crystal & space group & system & theory & remark & result & lab value \\
\hline
TaSbO5 & I4mm & - & DFT (PBE) & without LO-TO splitting & top zone-centre optical mode 982 1/cm & - \\
orthorhombic Ni$_3$RuSi$_8$ & Cmmm, No. 65 & - & DFT (PBE) & - & DOS near E$_F$ (about ±0.4 eV) 0.252 states/eV per atom & - \\
Y2In3N5 & R-3m & - & AM05 & - & CBM effective mass 0.16 m₀ & - \\
HfSn2GeO8 & Cmm2 & +3% uniaxial strain along [100] & DFT (LDA) & - & maximum distance from Ge to its first-shell neighbors 1.960 Å; average strain perpendicular to the loading direction -0.499 % & - \\
tetragonal ordered PbZr$_{0.5}$Ti$_{0.5}$O$_3$ & P4/mmm, No. 123 & - & DFT (PBE) & - & formation energy per atom -2.37 eV atom⁻¹ & - \\
orthorhombic Ni$_2$CoFeB$_2$ & Fmm2, No. 42 & shear strain of +2.25% between the [100] and [010] directions & DFT (PBE) & - & mean nearest-neighbor separation 2.122 Å; shortest center-to-vertex distance in the B coordination polyhedron 2.103 Å; maximum distance from B to its first-shell neighbors 2.183 Å & - \\
trigonal S & P3$_1$21, No. 152 & - & PBE+SOC & - & mean atomic volume 34.8 Å³/atom & S (Fddd): volume = 25.76 Å³/atom (298 K, diffraction) \\
rhombohedral SnSi$_5$C$_6$ & R3, No. 146 & under biaxial strain of -0.8% in the (0001) plane & DFT (PBEsol) & - & theoretical lowest direct band-gap energy E$_{dir}$ 2.380 eV & - \\
Cd4SeTe3 & R3m & - & DFT (PBEsol) & - & mean atomic volume 32.9 Å³/atom & - \\
monoclinic ZrAl$_2$ZnN$_4$ & Pm, No. 6 & - & RPBE & doubtful & m$_h$* (harmonic average over directions) 2.337 m₀ & - \\
monoclinic MoTaZr$_2$C$_4$ & C2/m, No. 12 & - & PET-OMat-S (machine-learned potential) & - & shear modulus (VRH average) 178.9 GPa; Young's modulus (Voigt–Reuss–Hill average) 438.8 GPa; Hill-averaged Poisson ratio 0.226; longitudinal wave velocity of the polycrystalline aggregate 7.526 km s⁻¹; transverse sound velocity v$_t$ of the polycrystalline aggregate 4.477 km s⁻¹; elastic Debye temperature θ$_D$ 648.2 K & - \\
AlCu & P4/mmm & -1% biaxial strain in the (110) plane & DFT (PBEsol) & - & min. optical phonon freq. at Γ (imag. as negative) 242.1 1/cm & - \\
BaSrHf2O6 & Imm2 & - & MACE-MPA-0 (machine-learned potential) & without LO-TO splitting & top zone-centre optical mode 768 1/cm & - \\
Ba2ZrFeO6 & Fm-3m & at 12 GPa & DFT (PBEsol) & - & DOS near E$_F$ (about ±0.2 eV) 0.351 states/eV per atom; electron spin polarization in an energy window around E$_F$ -99.95 %; largest atomic spin magnetic moment 1.572 μ_B & - \\
cubic ZnMn$_3$C & Pm$\bar{3}$m, No. 221 & FM spin arrangement & DFT (PBEsol) & - & lattice parameter a 3.804 Å; calculated density 7.307 g/cc; mean nearest-neighbor separation 2.059 Å & ZnMn3C (cubic, Pm-3m): a = 3.924 Å (298 K) \\
rock salt ZrN & Fm$\bar{3}$m, No. 225 & - & DFT (PBEsol) & - & lattice parameter a 4.555 Å; calculated density 7.398 g/cc; mean nearest-neighbor separation 2.277 Å & a = 4.577 Å (fcc), density = 7.349 g/cm³ (NaCl type, X-ray density) \\